Computed values

Na$_{3}$NbSbO$_{2}$(PO$_{4}$)$_{3}$ in Cc by BEEF-vdW → average volume per atom 13 Å3/atom
KAlGeO$_{4}$ in I$\bar{4}$ by DFT (r2SCAN) → average volume per atom 16 Å3/atom
Li2HgPb in Fm-3m by r2SCAN+rVV10 → average volume per atom 19 Å3/atom
Ba$_{2}$W$_{3}$As$_{3}$ in P$\bar{6}$m2 by r2SCAN+rVV10 → average volume per atom 24 Å3/atom
In2Te2Se in R3m by r2SCAN+rVV10 → average volume per atom 32 Å3/atom
HfZrSn in I4/mmm by DFT (r2SCAN) → average volume per atom 23 Å3/atom
BaIr2In9 in P6/mmm by DFT (r2SCAN) → average volume per atom 25 Å3/atom [measured: volume 24.16 Å³/atom (293 K, diffraction)]
SrDyTlPb in P4mm by DFT (r2SCAN) → average volume per atom 30 Å3/atom